Calculated properties

SiSe2 (space group Ibam); HISS; volume: 29.2 Å³ per atom
mercuric peroxide (HgO2) (space group Pa-3, cubic); MACE-MPA-0 (machine-learned potential); volume: 14.9 Å³ per atom; vs measured: HgO2 (Pbca): volume = 14.62 Å³/atom (diffraction)